Calculated properties

Task: estimate the PW91 result for GaAlN$_2$ (P3m1, trigonal) (P3m1 configuration, 33% heteroatomic pairs) (remark: doubtful: it includes the strain energy of another functional's geometry).
Answer: formation energy -0.98 eV/atom

Task: estimate the PET-MAD-S 1.6 (machine-learned potential) result for BeCd2HgTe4 (Pm) (+0.75% biaxial strain in the (010) plane).
Answer: volume 31.9 Å³/atom

Q: What does PBEsol give for Heusler MnFe$_2$Si?
A: The formation energy is -0.42 eV/atom.

Task: estimate the PBE result for Ta$_5$VN$_3$ (Cm, monoclinic).
Answer: formation energy -0.91 eV/atom

Q: What does PBE give for In$_2$CoSn (P3m1, trigonal)?
A: The magnetic moment is 0.19 μB/atom.

Q: What does LDA give for Sn$_2$Si$_4$C$_5$Ge (P3m1, trigonal) (biaxially strained by +2% in the (0001) plane, cell otherwise fixed)?
A: The density of states within about 0.4 eV of the Fermi level is 0.174 states/eV per atom.

Q: What does SevenNet-l3i5+D3(BJ) (machine-learned potential) give for AlBNP (R3m, rhombohedral)?
A: The formation energy is -0.79 eV/atom.

Task: estimate the r²SCAN result for BaPbSn$_2$O$_6$ (P4/mmm, tetragonal) (-0.5% [001] uniaxial strain).
Answer: computed band gap 1.94 eV

Task: estimate the r²SCAN result for Ru$_4$RhCoAl$_6$ (P4mm, tetragonal) (+2.25% (001) biaxial strain).
Answer: energy relative to the unstrained cell 15.92 meV/atom and mean in-plane stress, positive in tension 8.181 GPa

Q: What does PBE give for CsHg4As3 (P4/mmm)?
A: The density of states within about 0.2 eV of the Fermi level is 0.365 states/eV per atom.

Task: estimate the revTPSS result for a 2D slab of Zn$_3$CoBr$_8$.
Answer: computed band gap 1.23 eV

Q: What does HSE06 give for moissanite-6H (SiC)?
A: The computed smallest direct gap is 4.147 eV.
In the lab, SiC (3C, F-43m) shows a smallest direct gap of 6.0 eV (298 K).

Q: What does r²SCAN give for LiCu$_2$VF$_7$ (C2/c, monoclinic)?
A: The largest spin moment on one atom is 1.800 μB.

Task: estimate the RPBE result for GaN (P63/mmc).
Answer: volume 10.2 Å³/atom
In experiments on GaN (P63mc), the volume is 11.52 Å³/atom (diffraction).

Q: What does GLLB-SC give for Li16Sb2N8O (R-3) (at 9 GPa)?
A: The computed band gap is 4.77 eV.

Q: What does HSE06 give for InAlAsSb (R3m, rhombohedral)?
A: The computed band gap is 0.77 eV.